DFT results

Compound	Space group	Case	Functional	Remark	Result	experiment
rutile-type zirconia	-	at 2 GPa	PBEsol	-	lowest optical phonon frequency at Γ (imaginary shown as negative) 100.5 cm⁻¹; direction-averaged lattice contribution to the thermal conductivity at 300 K 17.69 W/m-K; phonon thermal conductivity κ_ph in the plane normal to c at 300 K 15.77 W/m-K; c-axis phonon thermal conductivity κ_ph at T = 300 K 21.53 W/m-K; mean phonon thermal conductivity κ_ph at 300 K, excluding phonon-isotope scattering 17.93 W/m-K	ZrO2 (cubic fluorite, Fm-3m) at ambient pressure: thermal conductivity 2.09 W/(m K); ZrO2 (fluorite, Fm-3m) at ambient pressure: thermal conductivity 2.1 W/(m K); ZrO2 (phase not stated) at ambient pressure: thermal conductivity 0.0209 W/(cm K)
RhNaCs2I4Br2	C2/m, monoclinic	on the lattice of Rb2NaRhI4Br2	r2SCAN	-	mean nearest-neighbour (NN) spacing 2.848 Å; ⟨d⟩ from the Cs site to its 9 NNs 3.913 Å	-
palladium boride Pd2B	Pnnm, orthorhombic	-	r2SCAN	-	a-axis length 4.708 Å; lattice parameter b 5.139 Å; c 3.147 Å; crystal density 9.754 g/cm^3; mean nearest-neighbour (NN) spacing 2.110 Å; average distance from Pd to its 3 nearest neighbors 2.118 Å	a = 4.692, b = 5.127, c = 3.11 Å (diffraction, on the paper's own axes), density 9.93 g/cm³ (anti-CaCl2 type, calculated from lattice constants, X-ray)
Mg2Au2AlGa	P-4m2	-	SCAN	doubtful: it includes the strain energy of another functional's geometry	E_mix (ref. MgAuGa and MgAuAl, both F-43m) -1.436 meV per atom	-
ordered In0.5Ga0.5Se	P-1, triclinic	-	r2SCAN	-	directional harmonic mean hole mass ⟨1/m_h*⟩⁻¹ 0.362 mₑ; Hill-averaged shear modulus G_H 11.08 GPa; Hill-averaged Young's modulus 27.47 GPa; frequency of the highest optical mode at Γ in the computed cell 281.4 cm⁻¹; Poisson's ratio (Voigt–Reuss–Hill average) 0.240; polycrystalline longitudinal sound velocity 2.517 km s⁻¹	-
KSePS	Cc, monoclinic	-	HSE06	-	enthalpy of formation -0.7 eV/atom	-
scandium titanium telluride Sc2TiTe4	Cmmm, orthorhombic	-	PBEsol	-	electronic DOS in a window of about ±0.2 eV centered on the Fermi energy 0.639 states/eV per atom; spin polarization near E_F 43.14 %; Hill-averaged shear modulus G_H 31.99 GPa; Hill-averaged Young's modulus 79.69 GPa; maximum local spin moment 0.801 μB; Poisson's ratio (Voigt–Reuss–Hill average) 0.245	-
Mn-Ni-Ir-Pt compound MnNiIrPt	Pmmm, orthorhombic	-	PBEsol+DMFT	-	maximum long-time d-shell magnetic moment in the paramagnetic phase 3.418 μB; largest instantaneous d-shell magnetic moment 3.627 μB	-
fluorine	R-3m, rhombohedral	-	rVV10	-	lowest optical phonon frequency at Γ (imaginary shown as negative) 58.49 cm⁻¹	-
NiAl2	Fm-3m	-	rSCAN	-	enthalpy of formation -0.5 eV/atom	-
NiSbTe	P3m1, trigonal	-	rVV10	-	bulk modulus B 48 GPa	-
barium nickelate	P63mc, hexagonal	+0.8% uniaxial strain along [1-100]	PBEsol	-	E(ε) − E(0) 0.351 meV per atom; longitudinal stress in uniaxial tension (+) or compression (−) 1.079 GPa	-
magnesium scandium oxide Mg2Sc6O	Fm-3m, cubic	-	r2SCAN	-	calculated VBM–CBM gap 0.0 eV	-
MgCdS2	Pmmn	-	r2SCAN	-	average volume per atom 19 Å³ per atom	-
Al2Na2P2S	C2/m, monoclinic	-	PET-OMat-S (machine-learned potential)	-	average volume per atom 22 Å³ per atom	-
MoW3O8	Pm-3m	-	SevenNet-l3i5 (machine-learned potential)	-	bulk modulus B 312 GPa	-